At the PET-MAD-S 1.6 (machine-learned potential) level, tantalum monocarbide (space group F-43m) shows a volume per atom of 14.0 Å³ per atom. As measured, TaC (Fm-3m) has a volume of 11.04 Å³/atom (diffraction).

At the PW91 level, Cs2SnSiO4 (space group P-3m1) shows a volume per atom of 17.2 Å³ per atom.

At the PBE level, matlockite-type BaFI (uniaxial strain ε = -0.75% along [110]) shows an elastic strain energy of 0.129 meV atom⁻¹ and a σ (uniaxial, tension positive) of -0.196 GPa.

At the LAK level, AuPb4 (space group Ccce) (shear strain of +4.5% between the [100] and [001] directions) shows an electronic density of states near the Fermi level (within about 0.2 eV) of 0.469 states/eV per atom.

At the SCAN level, monostrontium ruthenate (space group Imma) shows an electronic density of states near the Fermi level (within about 0.2 eV) of 1.079 states/eV per atom and a highest spin magnetic moment among all atomic sites of 0.000 μ_B. Experiment gives SrRuO3 (perovskite, Pnma) an ordered moment of 1.4 μB (for Ru, neutron diffraction).

According to PBEsol, NiAl2 (space group I4/mmm) (shear strain of +4.5% between the [001] and [100] directions) (remark: without LO-TO splitting) has a maximum zone-center phonon frequency (no LO-TO splitting) of 452 cm⁻¹.

According to GW (G₀W₀@PBE), NaCl-type strontium sulphide has a calculated Eg of 3.95 eV. Experimentally, SrS (Fm-3m) has a band gap of 4.3 eV (face-centred cubic).

According to PBE+D3(BJ), LaVN2Br2 (space group Pmm2) has a volume per atom of 20.9 Å³ per atom.

At the PBEsol level, orthorhombic zinc silicon nitride ((010) in-plane biaxial strain of +2.4%) shows an elastic strain energy of 14.82 meV atom⁻¹ and a direction-averaged in-plane stress σip (positive for tension) of 9.578 GPa.

At the PBEsol level, InGa2AlO6 (space group Cm) (+1.6% biaxial strain in (001), no Poisson relaxation) shows an average nearest-neighbor distance of 1.870 Å, a shortest Al–neighbor distance in the first coordination shell of 1.767 Å and a first-shell Al bond distance (max.) of 1.827 Å.

According to MACE-MPA-0 (machine-learned potential), PbZn5Se6 (space group P3m1) (remark: without LO-TO splitting) has a maximum zone-center phonon frequency (no LO-TO splitting) of 217 cm⁻¹.

At the MACE-MPA-0 (machine-learned potential) level, elpasolite-type Cs2AgInF6 shows a shear modulus (VRH average) of 8.85 GPa, a Young's modulus (Voigt–Reuss–Hill average) of 24.51 GPa, an elastic stiffness c11 of 43.68 GPa, an elastic stiffness c12 of 31.19 GPa, an elastic stiffness c44 of 11.18 GPa and an isotropic Poisson ratio (VRH) of 0.385.

According to PBE, IrCu (space group P-6m2) has an electronic density of states near the Fermi level (within about 0.2 eV) of 1.209 states/eV per atom, a Fermi velocity averaged over the Fermi surface of 2.930 10⁵ m/s, a shear modulus (VRH average) of 86.83 GPa, a Young's modulus (Voigt–Reuss–Hill average) of 231.9 GPa, an elastic stiffness c11 of 424.5 GPa and an elastic stiffness c12 of 194.1 GPa.

At the PET-OMat-S (machine-learned potential) level, TaMoRuCo (space group Pmmm) shows a frequency of the lowest Γ-point optical mode (negative values denote imaginary frequencies) of 69.17 cm⁻¹.

At the LDA level, scandium orthoaluminate (space group Pm-3m) shows a harmonic mean of the directional hole effective masses of 0.623 mₑ.

According to HSE06@PBE, WGePbO6 (space group P2) has a calculated lowest direct bandgap of 5.209 eV.

According to PBEsol, B2 ScRu (+3% biaxial strain in (111), no Poisson relaxation) has an average nearest-neighbor distance of 2.744 Å, a shortest Sc–neighbor distance in the first coordination shell of 2.744 Å and a first-shell Sc bond distance (max.) of 2.818 Å.

According to PW91, Mg6SnSb (space group Amm2) (remark: doubtful) has an electronic density of states near the Fermi level (within about 0.2 eV) of 0.417 states/eV per atom.

At the LAK level, ordered Sn0.375Ge0.625 (space group Cm) shows an electronic density of states near the Fermi level (within about 0.2 eV) of 0.049 states/eV per atom.

According to PBEsol, FeCo2Pd (space group P-6m2) has a total magnetic moment per atom of 1.54 μB per atom.

According to PBE, Sn2GeSiO8 (space group P2/m) (+4.5% biaxial strain in (001), no Poisson relaxation) has a harmonic mean of the directional hole effective masses of 2.837 mₑ.

At the PBEsol level, In7P4As3 (space group Cm) (+2.4% biaxial strain in the (001) plane) shows a lattice constant a of 18.79 Å, a unit-cell parameter b of 4.317 Å, a lattice parameter c of 10.22 Å, a ρ of 5.011 g/cc, an average nearest-neighbor distance of 2.579 Å and a shortest P–neighbor distance in the first coordination shell of 2.558 Å.

According to MACE-MPA-0+D3(BJ) (machine-learned potential), HgCd7S6Te2 (space group P3m1) (+1% biaxial strain in the (0001) plane) has an elastic strain energy of 1.259 meV atom⁻¹ and a direction-averaged in-plane stress σip (positive for tension) of 0.725 GPa.

At the PET-MAD-S 1.6 (machine-learned potential) level, HgZn7Se4S4 (space group Pm) (+2% biaxial strain in (001), no Poisson relaxation) shows an elastic strain energy of 7.991 meV atom⁻¹ and a direction-averaged in-plane stress σip (positive for tension) of 2.800 GPa.

At the r2SCAN+rVV10 level, BaPbO2 (space group R-3m) shows an elastic stiffness c44 of 11.45 GPa, an isotropic Poisson ratio (VRH) of 0.347, a longitudinal sound speed in the polycrystalline material of 3.130 km/s, an aggregate shear-wave velocity VS of 1.513 km/s and a θD from the mean sound velocity of 176.4 K.

At the PBE level, B2 TiRu shows an electronic density of states near the Fermi level (within about 0.2 eV) of 0.272 states/eV per atom, a Fermi velocity averaged over the Fermi surface of 6.330 10⁵ m/s, a shear modulus (VRH average) of 108.3 GPa, a Young's modulus (Voigt–Reuss–Hill average) of 278.2 GPa, an elastic stiffness c11 of 414.9 GPa and an elastic stiffness c12 of 115.1 GPa.

According to PBEsol, Cs2MnTe2 (space group Ibam) (uniaxial strain ε = -1.5% along [010]) has a volume per atom of 41.7 Å³ per atom. As measured, unstrained Cs2MnTe2 (Ibam) has a volume of 43.20 Å³/atom (diffraction).

According to HSE06, Cu2SeSO8 (space group Amm2) has a highest spin magnetic moment among all atomic sites of 0.816 μ_B.

At the PBE level, TaNbAsP (space group Cm) (uniaxial strain ε = +0.75% along [010]) shows a calculated Eg of 0.00 eV.

According to PBE, Ti2VWSi8 (space group C222) has a formation energy of -0.46 eV/atom.

According to LDA, bismuth selenide iodide (space group Pnma) (uniaxial strain ε = -0.8% along [010]) has a conduction-band effective mass of 0.24 mₑ.

At the PBEsol level, t-hafnium dioxide ((001) in-plane biaxial strain of +2%) shows a calculated lowest direct bandgap of 4.422 eV. Experiment gives unstrained HfO2 (monoclinic, P21/c) a smallest direct gap of 5.61 eV (powder, 300 K, diffuse reflectance).